First-principles data

According to PBEsol, LaAgGa2Al (I-4m2) has a lowest optical phonon at the zone centre (negative if imaginary) of 66.96 cm⁻¹, a resistivity from phonons at 300 K (in the basal plane) of 14.93 μΩ cm, a resistivity from phonons at 300 K (along c) of 32.02 μΩ cm, an electron-phonon coupling constant λ of 0.260 and an electrons' mean free path at 300 K of 14.32 nm.

According to HSE06, SrRh3Sn2 (P6mm) (remark: doubtful) has a density of states within about 0.2 eV of the Fermi level of 0.251 states/eV per atom.

According to evGW0@r²SCAN, Sc2ZnSnO6 (R3) has a calculated band gap of 5.37 eV.

At the MACE-MPA-0 (machine-learned potential) level, Ba3OS2 (P-3m1) (+2.4% strain applied along the [1-100] axis) shows a lowest optical phonon at the zone centre (negative if imaginary) of -47.23 cm⁻¹.

At the MS0 level, HfTiGe2C4 (P3m1) shows a volume of 13.3 Å³ per atom.

At the BLYP level, MgAl2Se4 (Cccm) shows a mean electron mass of 0.16 electron masses.

At the r2SCAN level, chalcostibite copper antimony disulfide (remark: without LO-TO splitting) shows a top optical phonon of 340 cm⁻¹. As measured, CuSbS2 (orthorhombic chalcostibite, Pnma) has a highest zone-centre phonon of 332 cm⁻¹ (film, Raman spectroscopy).

At the PBEsol level, MgY2HfO6 (R-3) (using the MgLa2HfO6 cell parameters) (remark: without LO-TO splitting) shows a top optical phonon of 648 cm⁻¹.

According to rev-vdW-DF2, OsInO4 (P21/c) has a calculated band gap of 0.00 eV.

At the r2SCAN level, Ag4Cu (Fmmm) shows a volume of 16.1 Å³ per atom.

According to r2SCAN, LuScAs2O8 (I-4m2) (+1.5% shear, axes [001] and [100]) has a calculated band gap of 4.66 eV.

According to BEEF-vdW, AgIn2 (Fm-3m) (on the lattice of CuIn2) has a density of states within about 0.2 eV of the Fermi level of 0.348 states/eV per atom and a mean Fermi velocity of 12.84 10⁵ m/s.

According to HSE06, TaCo2As2 (P-3m1) (using the TaCo2P2 cell parameters) has a lowest optical phonon at the zone centre (negative if imaginary) of 181.8 cm⁻¹.

At the PBEsol level, SrWS4 (I41/a) shows a volume of 25.3 Å³ per atom.

At the PBEsol level, 2H-SiC (P63mc) shows a volume of 10.3 Å³ per atom. As measured, SiC (P63mc) has a volume of 10.34 Å³/atom (diffraction).

According to SevenNet-l3i5 (machine-learned potential), ordered HgSe0.4Te0.6 (R3m) (+0.75% strain applied along the [1-100] axis) has a lowest optical phonon at the zone centre (negative if imaginary) of 15.88 cm⁻¹.

According to LDA, 1T-hafnium diselenide (at 1 GPa) (remark: without LO-TO splitting) has a top optical phonon of 225 cm⁻¹.

According to LDA, FeNbF6 (Fm-3m) has a density of states within about 0.2 eV of the Fermi level of 0.579 states/eV per atom, a spin polarisation near the Fermi level of -100 % and a largest spin moment on one atom of 3.515 μB.

According to r2SCAN, InGa2Bi3 (I-4m2) (using the InGa2Sb3 cell parameters) has a mean distance to the nearest neighbour of 2.696 Å and a mean distance from the Bi site to its 4 nearest neighbours of 2.719 Å.

At the HSE06 level, TiMo5RuAg (Pmm2) shows a calculated band gap of 0.00 eV.

At the mBEEF level, silver hexafluorotantalate (P42/mcm) shows an energy of formation of -2.92 eV per atom.

According to HSE06, YGaO2S (P4mm) (remark: doubtful) has a hole mass (harmonic mean over directions) of 0.758 m_e.

At the HSE12s+SOC level, HfMo2CN2 (I4mm) shows a volume of 10.8 Å³ per atom.

At the AM05 level, BeMgCd2TeSe3 (Cm) shows an energy of formation of -0.66 eV per atom.